First-principles data

When cubic Ti6ZnAl (space group Pm-3) is calculated with DFT-PBEsol, the Poisson's ratio (Hill) is 0.261, the vL (polycrystal) is 6.521 km/s, the transverse elastic wave velocity in the polycrystal is 3.710 km/s and the θD from the mean sound velocity is 489.0 K.
When CrGe (space group P213) (+0.5% biaxial strain in the (001) plane) is calculated with DFT-r2SCAN (remark: without LO-TO splitting), the ω_max(Γ) is 303 cm⁻¹.
When orthorhombic FeMg2 (space group Cmcm) is calculated with DFT-r2SCAN, the average DOS within approximately ±0.2 eV of the Fermi level is 0.474 states/eV per atom, the spin polarization around the Fermi energy is -31.45 % and the largest local spin magnetic moment μ_spin is 2.884 μB.
When triclinic CaAg2SiSeS3 (space group P1) is calculated with TM (remark: doubtful: it relaxed to a cell whose proportions differ from the given one's by over 8%), the computed bandgap is 0.5 eV.
We ran PET-MAD-S 1.6 (machine-learned potential) on tetragonal Ga2AlPBi2 (space group I-4m2) and found that its formation energy per atom is -0.1 eV atom⁻¹.
We ran SevenNet-0 (machine-learned potential) on rhombohedral NaRb2TlBr6 (space group R-3) (remark: doubtful: the cell is unstable against strain in DFT) and found that its elastic tensor component C44 is 6.16 GPa, its Poisson's ratio (Hill) is 0.325, its vL (polycrystal) is 2.331 km/s, its transverse elastic wave velocity in the polycrystal is 1.187 km/s and its θD from the mean sound velocity is 119.3 K.
When rhombohedral Na2TlInF6 (space group R3) is calculated with DFT-r2SCAN (remark: without LO-TO splitting), the ω_max(Γ) is 472 cm⁻¹.
We ran DFT-HSE06 on SrZnO2 (space group Cmcm) (on the lattice of BaZnO2) and found that its computed bandgap is 3.1 eV. Experiment gives SrZnO2 (Pnma) a band gap of 3.95 eV (nanostructure, optical absorption edge).